{"formula": "rock-salt zinc monosulfide", "experimental value": "ZnS (10-layer polytype, P63mc): volume 19.76 Å³/atom (diffraction)", "xc": "DFT-PBE", "cell volume per atom [A^3/atom]": 16.6}